DFT-HSE06 run on CuAuGaAlTe4 (I-4) finished: volume = 29 Å³ per atom
DFT-HSE06 run on ZnTaNbO6 (Pbcn, no. 60) finished: volume = 11 Å³ per atom
r2SCAN+rVV10 run on AlTe (R3m, no. 160) finished: volume = 31 Å³ per atom
r2SCAN+rVV10 run on YBiTe (P4/nmm, no. 129) finished: volume = 30 Å³ per atom
DFT-PBEsol run on Mo3N4H (P3m1, no. 156) finished: volume = 9 Å³ per atom
DFT-r2SCAN run on Cu2Be7SnTe10 (P-42_1m, no. 113) finished: volume = 24 Å³ per atom
DFT-r2SCAN run on SrZnOTe (P3m1, no. 156) finished: volume = 23 Å³ per atom
DFT-r2SCAN run on CaTc2Ge2 (I4/mmm, no. 139) finished: volume = 18 Å³ per atom
DFT-r2SCAN run on Lu5Zr2TiN8 (P-3m1) finished: volume = 13 Å³ per atom
DFT-r2SCAN run on YTe2 (P4/nmm) finished: volume = 29 Å³ per atom
DFT-r2SCAN run on LuB3O6 (Cc, no. 9) finished: volume = 11 Å³ per atom
DFT-PBEsol run on BiSc2GeO2 (P4/nmm, no. 129) finished: volume = 18 Å³ per atom
DFT-r2SCAN run on B9C7N8 (R3m, no. 160) finished: volume = 9 Å³ per atom
DFT-r2SCAN run on BaAg3Au2 (P6/mmm, no. 191) finished: volume = 22 Å³ per atom
DFT-r2SCAN run on DyBO3 (Pnma, no. 62) finished: volume = 11 Å³ per atom
r2SCAN+rVV10 run on Si2B6As (Ccce, no. 68) finished: volume = 12 Å³ per atom
DFT-r2SCAN run on ZrPtBe (Pnma) finished: volume = 15 Å³ per atom
r2SCAN+U run on K3CuO2 (P4_12_12, no. 92) finished: volume = 20 Å³ per atom
DFT-r2SCAN run on Sc4MgAg3 (Pmmm, no. 47) finished: volume = 21 Å³ per atom
DFT-r2SCAN run on tungsten-bronze-type K3Li2Nb5O15 finished: volume = 13 Å³ per atom
r2SCAN+rVV10 run on CdBe4Te5 (Pma2, no. 28), ISPIN = 1 finished: volume = 25 Å³ per atom
DFT-PBEsol run on Li2Cu5S5 (C2) finished: volume = 15 Å³ per atom
r2SCAN+rVV10 run on In4Bi3 (P2_1/m, no. 11) finished: volume = 29 Å³ per atom
DFT-r2SCAN run on YGaN2 (I-42d, no. 122) finished: volume = 13 Å³ per atom
DFT-HSE06 run on Li2AuPO4 (Pmn2_1, no. 31) finished: volume = 12 Å³ per atom
r2SCAN+rVV10 run on HgAl2GeAs4 (I-42m, no. 121) finished: volume = 24 Å³ per atom
DFT-r2SCAN run on CsSc2Te4 (P2/m, no. 10) finished: volume = 39 Å³ per atom
DFT-r2SCAN run on RhSnSbO6 (Pc, no. 7) finished: volume = 11 Å³ per atom
DFT-r2SCAN run on NaAlTe2 (P-1, no. 2) finished: volume = 33 Å³ per atom
DFT-r2SCAN run on LiCdInP2 (P-4m2) finished: volume = 22 Å³ per atom
DFT-r2SCAN run on coesite (SiO2) (C2/c) finished: volume = 11 Å³ per atom; vs experimental value: volume 11.38 Å³/atom (diffraction)
rev-vdW-DF2 run on Rb2LiSbF6 (Fm-3m, no. 225) finished: volume = 16 Å³ per atom